DFT results

With DFT-HSE06, we obtain for CsTlY2Te4 (space group P63/mmc) a calculated band gap of 1.49 eV.
Calculations on ZrPd3 (space group #221) with DFT-r2SCAN yield a formation energy of -0.82 eV per atom. In experiments on ZrPd3 (P63/mmc), the formation enthalpy is -0.8747 eV/atom (powder, direct synthesis calorimetry).
With r²SCAN+U, we obtain for α-Co2SiO4 a formation energy of -2.07 eV per atom. Experiment gives Co2SiO4 (Pnma) a formation enthalpy of -1412 kJ/mol (olivine, 298.15 K).
Calculations on Ba2CdAs2 (space group #72) with DFT-r2SCAN yield a formation energy of -1.12 eV per atom.
With DFT-r2SCAN, we obtain for Al3CrO6 (space group #146) a formation energy of -3.07 eV per atom.
Calculations on defect chalcopyrite HgIn2Te4 (space group #82) with HSEsol yield a calculated least direct gap of 1.28 eV, a calculated band gap with spin-orbit coupling of 0.97 eV, a density of 6.48 g/cm³ and an energy above competing phases of -17 meV/atom. In experiments on it, the band gap is 0.86 eV (defect chalcopyrite (uncertain), 298 K) and the density is 6.3 g/cm³ (defect chalcopyrite, structure assignment uncertain).
Calculations on LuSBr (space group Pmmn) with DFT-PBE yield a volume of 32.8 Å³ per atom.
With DFT-PBEsol, we obtain for antiperovskite Fe3PtN a density of 11.42 g/cm³ and a states at Fermi level of 0.80 per eV per atom.
Calculations on Li2CrO3 (space group #160) with r²SCAN+U yield a volume of 8.4 Å³ per atom.
With DFT-PBE, we obtain for ZrMnH3 (space group Cmcm) a calculated band gap of 0.00 eV.
With DFT-r2SCAN, we obtain for GdRh2GeSi (space group P4/nmm) a calculated band gap of 0.00 eV.
Calculations on GdRh2H3 (space group #166) with DFT-r2SCAN yield a formation energy of -0.44 eV per atom.
Calculations on perovskite BaZrS3 (space group #62) with DFT-HSE06 yield a calculated least direct gap of 1.80 eV. Experiment gives BaZrS3 (Pnma) a band gap of 1.94 eV (powder).
Calculations on the (001) facet of ScNbC2 (space group #123) with DFT-r2SCAN yield a surface energy of 1.53 J/m².
Calculations on Sr2TaMoO6 (space group I4/m) with DFT-HSE06 yield a magnetic moment of 0.00 μB per atom.
Calculations on RbNa2Au3Sb2 (space group #166) with DFT-r2SCAN yield a formation energy of -0.49 eV per atom.